DFT results

DFT (PBEsol) predicts that pyrochlore Lu2V2O7 (+1.2% uniaxial strain along [110]) has a magnetic moment per atom of 0.18 μB per atom. Experiment gives Lu2V2O7 (Fd-3m) a net moment of 0.176 μB/atom (at 5 K, by magnetisation measurements, on a polycrystal).

SevenNet-0 (machine-learned potential) gives TiVC in R-3m a wavenumber of the lowest-lying optical phonon at the Brillouin zone centre (negative if imaginary) of 80.44 cm^-1.

DFT-LDA gives In4Bi3Sb in P-43m an average volume per atom of 35.6 Å^3/atom.

r2SCAN meta-GGA predicts that SrIrNiB2 in I-4m2 has a density of electronic states g(E) within roughly 0.2 eV on either side of the Fermi level of 0.350 states/eV per atom.